Calculated properties

Compound, Space group, System, Method, Remark, Result, observed
Au4InSn2Sb, Pmm2, -, r2SCAN meta-GGA, -, formation energy -0.09 eV per atom, -
hcp elemental magnesium, -, +1% biaxial strain in the (0001) plane, DFT (PBEsol), "doubtful: the k-mesh, or the interpolation on it, may be too coarse", cell volume per atom 22.7 Å³/atom, unstrained Mg (P63/mmc): volume = 23.24 Å³/atom (diffraction)